{"formula": "RbAlO2", "sg": "Fd-3m", "case": "-1.5% (110) biaxial strain", "xc": "GGA-PBE", "half-trace of the in-plane stress tensor (compression negative) [GPa]": -3.006}
{"formula": "2H-SnS2", "sg": "P-3m1", "case": "-0.8% biaxial strain in the (0001) plane", "expt.": "unstrained SnS2 (CdI2 type, P-3m1): a = 3.65, c = 5.89 Å; unstrained SnS2 (berndtite, P-3m1): density 4.5 g/cm³ (synthetic)", "xc": "PBE+D3(BJ)", "cell length a [Å]": 3.638, "c-axis length [Å]": 5.840, "density ρ [g/cm3]": 4.536, "mean NN distance [Å]": 2.574, "smallest first-neighbour distance of sulfur [Å]": 2.574, "largest S–ligand distance in the first coordination shell [Å]": 2.574}
{"formula": "NaMgGaO3", "sg": "C2/c", "xc": "GGA-PBE", "calculated lowest direct band-gap energy E_dir [eV]": 2.048}
{"formula": "PbSiO3", "sg": "Pm-3m", "case": "+1.6% biaxial strain in the (111) plane", "xc": "WC", "calculated lowest direct band-gap energy E_dir [eV]": 2.846}
{"formula": "PtTe2", "case": "two-dimensional crystal", "xc": "GGA-PBE", "ionization energy [eV]": 4.77}
{"formula": "ordered Hf0.125Ti0.875Si", "sg": "Pm", "case": "-0.5% [010] uniaxial strain", "xc": "r²SCAN", "cell length a [Å]": 8.256, "b [Å]": 3.634, "c-axis length [Å]": 8.292, "density ρ [g/cm3]": 5.106, "mean NN distance [Å]": 2.483, "smallest first-neighbour distance of hafnium [Å]": 2.624}
{"formula": "InTe", "sg": "C2/m", "expt.": "InTe (I4/mcm): bulk modulus 28.7 GPa (high-pressure diffraction)", "xc": "LDA", "bulk elastic modulus [GPa]": 29}
{"formula": "ScZnAlO4", "sg": "R3m", "xc": "rigid-ion Morse (force field)", "cell volume per atom [Å³/atom]": 10.7}
{"formula": "NbMoO5", "sg": "Amm2", "case": "at 6 gigapascals", "xc": "GGA-PBE", "magnetization M [μB per atom]": 0.09}
{"formula": "ZrFe4Al8", "sg": "I4/mmm", "case": "moments aligned ferromagnetically", "xc": "LDA", "remark": "doubtful: it includes the strain energy of another functional's geometry", "formation energy per atom [eV/atom]": -0.47}
{"formula": "Li5EuIn", "sg": "Pnma", "xc": "PBE+U", "magnetization M [μB per atom]": 0.00}
{"formula": "ZrSnS4", "case": "two-dimensional crystal", "xc": "HSEsol", "ionization energy [eV]": 7.27}